DFT results

## orthorhombic AuRh4Y6Zn5 (space group No. 38)
DFT (r2SCAN) results
enthalpy of formation: -0.66 eV atom⁻¹

## B20 AlPd, nickel atom occupying a palladium lattice site, 1 of 16 replaced
AM05 results
remark: doubtful: it includes the strain energy of another functional's geometry
ΔE_sub: 0.69 eV

## tetragonal SiTiZr (100) surface (space group No. 129), 5.6 Å thick film
DFT-PBEsol results
γ_surf: 2.40 J m-2

## monoclinic BiISe (space group No. 11), atomically thin sheet, 1-layer slab
DFT (LDA) results
theoretical direct gap Eg,dir: 1.911 eV
expt.: BiISe (Pnma): smallest direct gap = 1.39 eV (film, room-temperature photoluminescence peak)

## Sr2Bi2O2Se3 (space group C2/m), (010) surface, 8.1 Å film
rev-vdW-DF2 results
electron affinity χ: 3.09 eV

## AlB2-type B2Zr, antimony atom occupying a zirconium lattice site, 12.5% Sb substitution
DFT-PBEsol results
electronic DOS in a window of about ±0.4 eV centered on the Fermi energy: 0.162 states/eV per atom

## BaTiO3 (space group C2/c)
hybrid DFT (HSE06) results
enthalpy of formation: -3.18 eV atom⁻¹
expt.: BaTiO3 (P4mm): formation enthalpy = -1659.8 kJ/mol (298 K)

## Fe5Pt5Pd2 (space group C2/m), (100) surface, 12.1 Å film
DFT-PBEsol results
electronic DOS in a window of about ±0.2 eV centered on the Fermi energy: 0.931 states/eV per atom
degree of spin polarisation around EF: -43.24 %
highest spin magnetic moment among all atomic sites: 3.127 μ_B

## orthorhombic NbRu5 (space group No. 65)
optB86b-vdW results
electronic DOS in a window of about ±0.2 eV centered on the Fermi energy: 1.065 states/eV per atom

## hexagonal Ga3Ge2Mg3Pt (10-10) surface (space group No. 189), 5.8 Å thick film
hybrid DFT (HSE06) results
remark: doubtful: it includes the strain energy of another functional's geometry
γ_surf: 0.90 J m-2

## tetragonal AlCaPt2Si (space group No. 129)
DFT (r2SCAN) results
electronic DOS in a window of about ±0.4 eV centered on the Fermi energy: 0.513 states/eV per atom

## SrV2O6 (space group C2/m)
hybrid DFT (HSE06) results
theoretical Eg: 3.81 eV

## rhombohedral ordered Hg0.2Zn0.8Se0.4Te0.6 (11-20) surface (space group No. 160), 4.2 Å thick film
AM05 results
remark: doubtful: it includes the strain energy of another functional's geometry
γ_surf: 0.23 J m-2

## tetragonal Al6CoNi3Ru2 (space group No. 99), neutral nickel vacancy defect (next to 8 Al, 1 Co and 5 Ni), 48-site supercell
r2SCAN+rVV10 results
electronic DOS in a window of about ±0.4 eV centered on the Fermi energy: 0.412 states/eV per atom

## tetragonal GeMgY (space group No. 139)
DFT (r2SCAN) results
atomic volume: 22.2 Å3/atom

## ScCr3W2 (space group Cm)
DFT-PBEsol results
electronic DOS in a window of about ±0.4 eV centered on the Fermi energy: 0.894 states/eV per atom
energy relative to the composition-weighted average of ScCr5 and ScW5 in their C2/m forms: 58.88 meV per atom

## orthorhombic Co3MoSi3Ti2 (space group No. 38)
DFT (r2SCAN) results
atomic volume: 12.6 Å3/atom

## scheelite-type LuO4V
DFT-PBEsol results
density ρ: 7.138 g/cc
mean nearest-neighbor separation: 1.822 Å
cell length a: 4.963 Å
lattice parameter c: 10.95 Å
mean interatomic distance between vanadium and its 4 nearest neighbouring atoms: 1.728 Å
expt.: LuO4V (zircon type, I41/amd): density = 6.23 g/cm³

## cubic CuHfMgNi (110) surface (space group No. 216), 6.6 Å thick film
DFT (r2SCAN) results
theoretical Eg: 0.00 eV

## Mg9In4 (space group I4/m), Au substituting for Mg (site 3 of 3), 1 in 27
hybrid DFT (HSE06) results
electronic DOS in a window of about ±0.4 eV centered on the Fermi energy: 0.337 states/eV per atom

## trigonal In3Mg2Pd4 (11-20) surface (space group No. 164), 6.8 Å thick film
hybrid DFT (HSE06) results
theoretical Eg: 0.00 eV

## BaTeO4 (space group P21/c)
hybrid DFT (HSE06) results
minimum atomic pair distance r_min: 1.844 Å

## tetragonal CaCu2S4Si (space group No. 121), neutral silicon vacancy defect, 32-site supercell
DFT (r2SCAN) results
mean radial shift ⟨Δr⟩ of the defect's first neighbours (negative if inward): 0.171 Å
largest displacement magnitude among host-lattice atoms: 0.835 Å

## tetragonal CoNiRu (space group No. 107)
MACE-MPA-0 (machine-learned potential) results
compression modulus: 227 GPa